First-principles data

Formula; Space group; System; experiment; Functional; Remark; net magnetization [Bohr magnetons per atom]
tetragonal HfAl2Mn3; P4/mmm, #123; sheared by +1.8% between the [100] and [001] axes; -; r²SCAN; -; 1.53
tetragonal EuBi2O4I; P4/mmm, #123; -; -; r²SCAN; -; 0.75
orthorhombic ScCoPtAg; Pmmm, #47; -; -; GGA-PBEsol; -; 0.19
orthorhombic VSn3O8; Immm, #71; -; -; optB86b-vdW+U; -; 0.08
YCo2NiB; P4/mmm; on the lattice of YRh2NiB; -; GGA-PBEsol; -; 0.00
orthorhombic Mg4Mn3RuAl4; Immm, #71; -; -; r²SCAN; -; 0.77
La2NiPdMn2Ge4; C222; -; -; r²SCAN; -; 0.82
tetragonal MnFeGa2; P4/mmm, #123; -; -; HISS; doubtful: it relaxed to a cell whose proportions differ from the given one's by over 8%; 1.64
cubic VO2; Fm-3m, #225; at the lattice parameters of CrO2; -; PBEsol+U+SOC; -; 0.33
hexagonal Ni5In; P-62m, #189; at the lattice parameters of Cu5In; -; HSE; doubtful: the cell isn't fully relaxed; 0.57
L10 NiFe; P4/mmm, #123; sheared by +2.4% between the [001] and [100] axes; unstrained Fe0.5Ni0.5 (alloy, Fm-3m): saturation moment per atom = 1.56 μB (single crystal, 300 K, disordered, volume magnetization); DFT-LDA; -; 1.47
MgGd3O; Pm-3m; -; -; r²SCAN; not the ground state; 4.49
trigonal ZrTiVS6; P3m1, #156; at the lattice parameters of ZrTiSnS6; -; HSE06+D3(BJ); -; 0.11
tetragonal CaFe2Si2; I4/mmm, #139; uniaxial strain ε = +1% along [100]; -; HSE12; -; 1.22
tetragonal Fe2RuIn3; P4/mmm, #123; -; -; r²SCAN; -; 0.86
tetragonal MnTe; I-4m2, #119; -; -; HSE; -; 0.00
PtNi7; Fm-3m; -; -; GGA-PBEsol; -; 0.61
tetragonal RuNiGe; P4/nmm, #129; -; -; DFT-LDA; -; 0.10
cubic Co; Pm-3n, #223; -; Co (phase not stated): saturation moment per atom = 1.72 μB (saturation moment); HSE12; -; 2.02
cubic BaSrCrTaO6; F-43m, #216; external pressure of 2 GPa; -; PBEsol+U; not the ground state; 0.30
monoclinic FeC2N2S2; C2/m, #12; +1.5% [100] uniaxial strain, lateral dimensions fixed; -; DFT-LDA; not the ground state; 0.57
tetragonal Fe2P; I4/mcm, #140; -; Fe2P (P-62m): saturation moment per atom = 0.98 μB (single crystal, 4.2 K, magnetization along the principal axes); r2SCAN+rVV10; -; 1.07
orthorhombic Co3Pd; Immm, #71; -; -; vdW-DF-cx; -; 1.38
orthorhombic PtNO2F6; Cmmm, #65; external pressure of 1.5 GPa; -; SCAN+rVV10; -; 0.10